DFT results

1. monoclinic Sc$_2$InAlGaN$_5$ (space group Cm): LDA cell volume per atom 10 Å^3/atom
2. 2H-CuAlO2 (space group P63/mmc), -3% uniaxial strain along [1-100]: PET-OMAD-S (machine-learned potential) cell volume per atom 10 Å^3/atom [measured: unstrained CuAlO2 (P63/mmc): volume = 9.99 Å³/atom (diffraction)]
3. hexagonal ZrPdGe (space group P$\bar{6}$2m): AM05 cell volume per atom 17 Å^3/atom
4. rhombohedral ordered In$_{0.4}$Al$_{0.6}$N (space group R3m), at 10 GPa: r²SCAN cell volume per atom 12 Å^3/atom
5. orthorhombic Sc$_3$Sb$_2$Se (space group Immm), -2.4% uniaxial strain along [100]: r²SCAN cell volume per atom 24 Å^3/atom
6. rhombohedral indium monosulfide (InS) (space group R$\bar{3}$m), -3% biaxial strain in the (0001) plane: PET-OMAD-S+D3(BJ) (machine-learned potential) cell volume per atom 24 Å^3/atom [measured: unstrained InS (Pnnm): volume = 23.29 Å³/atom (diffraction)]
7. cubic NiZnAs (space group F$\bar{4}$3m): LDA cell volume per atom 14 Å^3/atom
8. RbKTeSe (space group P3m1): r²SCAN cell volume per atom 41 Å^3/atom